Q: What does SevenNet-0 (machine-learned potential) give for Ag2CdPd4 [Immm, no. 71]?
A: The heat of formation is -0.16 eV atom⁻¹.

Q: What does DFT (PBEsol) give for VSrF6 [R-3m, no. 166] (AFM stacking of FM (10-10) layers)?
A: The largest on-site spin moment is 0.930 Bohr magnetons and the total energy referenced to the ferromagnetically initialised calculation is 5.90 meV per V atom.

Task: estimate the SevenNet-l3i5 (machine-learned potential) result for Ga4AlBP4Sb2 [Cm].
Answer: bulk modulus B 61 GPa

Q: What does PET-MAD-S 1.6 (machine-learned potential) give for TaTiPtAl3 [P-6m2]?
A: The configurational energy (P63mc ordering taken as zero) is 3.213 meV atom⁻¹.

Q: What does r2SCAN+D3(BJ) give for PtV2Se6 [C2/m] (spins ferromagnetic)?
A: The net magnetization is 0.25 μB/atom.

Q: What does r2SCAN+D3(BJ)-ATM give for Ga2CuPtSr [P4/nmm, no. 129] (+1.5% equibiaxial strain in (001))?
A: The volume per atom is 19.3 Å3/atom.

Task: estimate the DFT (r2SCAN) result for NiCoGe [P63/mmc].
Answer: theoretical electronic band gap 0.00 eV

Q: What does DFT (PBEsol) give for GaAl2LuN4 [Cmmm, no. 65] (remark: doubtful)?
A: The electron effective mass is 0.34 m_0.

Task: estimate the PET-OMat-S (machine-learned potential) result for MoVB2 [Cc, no. 9].
Answer: heat of formation -0.68 eV atom⁻¹

Q: What does MS2 give for Sn2Pb3Se5 [I4/mmm, no. 139] (+1% equibiaxial strain in (001))?
A: The E(ε) − E(0) is 2.347 meV atom⁻¹ and the half-trace of the in-plane stress tensor (compression negative) is 1.355 GPa.

Task: estimate the r2SCAN+D3(BJ) result for Be2F3I [Cm, no. 8] (+0.5% strain applied along the [010] axis).
Answer: volume per atom 18.7 Å3/atom

Q: What does DFT (PBEsol) give for AlGa6N3As4 [R3m, no. 160] (same cell size and shape as In6AlN3As4)?
A: The D(E) averaged from about 0.4 eV below to about 0.4 eV above EF is 0.381 states/eV per atom.

Q: What does hybrid DFT (HSE06) give for SnNi4 [R-3m, no. 166]?
A: The D(E) averaged from about 0.2 eV below to about 0.2 eV above EF is 0.362 states/eV per atom, the spin polarisation in the vicinity of the Fermi level is -22.56 % and the largest on-site spin moment is 1.183 Bohr magnetons.

Task: estimate the r2SCAN+SOC result for η-uranyl oxide (+5.4% [100]/[010] shear strain).
Answer: theoretical electronic band gap 1.76 eV
In the lab, unstrained UO3 (Pm-3m) shows a band gap of 2.17 eV (experimental value quoted from Idriss).

Task: estimate the rSCAN result for beta-molybdenum monoboride [Cmcm, no. 63] (+1% equibiaxial strain in (100)).
Answer: D(E) averaged from about 0.2 eV below to about 0.2 eV above EF 0.439 states/eV per atom and ⟨vF⟩ 5.873 10⁵ m/s

Q: What does rVV10 give for Bi3S4 [R-3m] (-1.6% biaxial strain in the (0001) plane) (remark: doubtful)?
A: The E(ε) − E(0) is 3.706 meV atom⁻¹.

Task: estimate the DFT (PBEsol) result for Lu2O3 (lutetium(III) oxide) [Cmcm, no. 63].
Answer: volume per atom 12.4 Å3/atom
In the lab, Lu2O3 (I213) shows a volume of 14.02 Å³/atom (diffraction).

Q: What does DFT (r2SCAN) give for Ga3Ni2Mg2 [C2/m, no. 12]?
A: The heat of formation is -0.37 eV atom⁻¹.

Task: estimate the DFT (PBEsol) result for γ-Si3N4 [Fd-3m] (-1.6% uniaxial strain along [110]) (remark: doubtful: the differences between the cells may be largely numerical noise or rounding).
Answer: electron effective mass 0.38 m_0
As measured, Si3N4 (amorphous) has an electron mass of 0.5 m_e (film, approximate value).

Task: estimate the DFT (r2SCAN) result for VHf2TiO8 [C222, no. 21] (+1% equibiaxial strain in (100)).
Answer: net magnetization 0.08 μB/atom

Task: estimate the RS-DDH result for Li2ZnBr2I2 [P1].
Answer: theoretical electronic band gap 5.66 eV

Task: estimate the DFT (PBEsol) result for AlIn2AsSb2 [F222, no. 22] (+1% strain applied along the [001] axis).
Answer: volume per atom 24.1 Å3/atom

Q: What does RPA@r2SCAN give for Ag5Si [P-62m, no. 189]?
A: The heat of formation is 0.15 eV atom⁻¹.

Q: What does DFT (r2SCAN) give for Cr2InScO8 [P-3m1, no. 164]?
A: The elastic modulus C33 is 36.36 GPa, the elastic modulus C44 is 18.77 GPa, the ν_VRH is 0.270, the longitudinal wave velocity of the polycrystalline aggregate is 4.392 km s⁻¹, the polycrystalline transverse sound velocity is 2.467 km s⁻¹ and the elastic-constant Debye temperature TD is 324.7 K.